First-principles data

| Formula | Symmetry | Case | Method | Remark | Result | experiment |
|---|---|---|---|---|---|---|
| LaBaI5 | C2/c | - | DD-r2SCANH+SOC | - | calculated direct band gap 3.789 eV | - |
| Al2Ga3InN6 | Pmm2 | - | DFT (r2SCAN) | - | longitudinal acoustic velocity (polycrystalline average) 7.759 km/s; speed of sound (shear waves, polycrystal) 4.385 km/s; elastic-constant Debye temperature TD 639.8 K | - |
| Au7Pd | Fm-3m | - | DFT (r2SCAN) | - | electron-phonon resistivity at 300 K 3.5 μΩ·cm | - |
| HgCu2Sr2O2Se2 | I4/mmm | - | HISS | - | calculated band-gap energy 0.00 eV | - |
| HgZrTe2 | R-3m | constrained to the ZrHgSe2 lattice | DFT-PBEsol | - | electronic density of states near the Fermi level (within about 0.2 eV) 0.323 states/eV per atom; mean magnitude of the group velocity on the Fermi surface 5.856 10⁵ m/s | - |
| α-cristobalite silicon(IV) oxide | P41212 | - | DFT-PBEsol | without LO-TO splitting | highest optical phonon frequency at Γ 1178 cm^-1 | highest zone-centre phonon 1196 cm⁻¹ (powder, infrared spectroscopy) |
| lithium cesium tungstate (CsLiWO4) | I-4 | - | hybrid DFT (HSE06) | - | calculated band-gap energy 6.23 eV | - |
| manganese selenogallate (MnGa2Se4) | I-4 | biaxial ε∥ = -1.2%, (001) plane | hybrid DFT (HSE06) | without LO-TO splitting | highest optical phonon frequency at Γ 253 cm^-1 | unstrained MnGa2Se4 (I-4): highest zone-centre phonon 255.3 cm⁻¹ (single crystal, 295 K, polarised Raman) |